Formula & Symmetry & System & Method & Remark & Result & measured \\
\hline
HfTiPtSe6 & P3m1 & - & optB88-vdW & - & density of states within about 0.2 eV of the Fermi level 0.192 states/eV per atom & - \\
V3B4 & #71 & in the Ti3B4 lattice & PBEsol & - & density of states within about 0.2 eV of the Fermi level 0.502 states/eV per atom & - \\
lithium aluminum iodide & #82 & - & r2SCAN & - & mean electronic relative permittivity 3.208; long-wavelength refractive index (mean over directions) 1.791; birefringence (extraordinary less ordinary index) 0.023 & - \\
wurtzite InP & P63mc & - & r2SCAN & - & volume 25.7 Å³/atom & InP (F-43m): volume = 25.41 Å³/atom (diffraction) \\
germanous oxide & #44 & - & LDA & - & lowest optical phonon at the zone centre (negative if imaginary) 127.3 cm⁻¹ & - \\
Cs2Cd2SnTe4 & #12 & -3% axial strain in the [100] direction & r2SCAN & - & calculated smallest direct gap 1.744 eV & - \\
LaCo2Ge2 & I4/mmm & - & SCAN+rVV10 & - & volume 16.6 Å³/atom & - \\
In2Ga5N4As3 & #8 & - & PBEsol & - & energy of formation -0.13 eV/atom & - \\
W4Mo3 & #160 & - & MACE-MPA-0 (machine-learned potential) & - & bulk modulus 343 GPa & - \\
MgZn4SeTe4 & #160 & under 2 GPa & r2SCAN & without LO-TO splitting & top optical phonon 311 cm-1 & - \\
wolfram & #223 & (001) in-plane biaxial strain of +1.5%, no out-of-plane cell relaxation & spline MEAM (force field) & - & energy relative to the unstrained cell 13.98 meV/atom; mean in-plane stress, positive in tension 9.028 GPa & - \\
ZrIn2Ga & #139 & under 1 GPa & r2SCAN & - & lattice constant a 4.093 Å; lattice constant c 9.746 Å; density 7.944 g/cm³; mean distance to the nearest neighbour 2.894 Å; shortest distance from Ga to its first shell of neighbours 2.894 Å; longest distance from Ga to its first shell of neighbours 3.182 Å & - \\
Zr2Mo & #164 & - & PBEsol & - & resistivity times mean free path, ρλ (along c) 8.140 10⁻¹⁶ Ω m² & - \\
Ta3FeRh2 & P4/mmm & - & r2SCAN & - & density of states within about 0.2 eV of the Fermi level 0.918 states/eV per atom & - \\
Ru3Ir & Pmm2 & - & OFR2 & doubtful & mean Fermi velocity 5.458 10⁵ m/s & - \\
Cd2Zn3S2Se3 & #160 & (11-20) in-plane biaxial strain of +2%, no out-of-plane cell relaxation & HSE06 & - & lowest optical phonon at the zone centre (negative if imaginary) 32.89 cm⁻¹ & - \\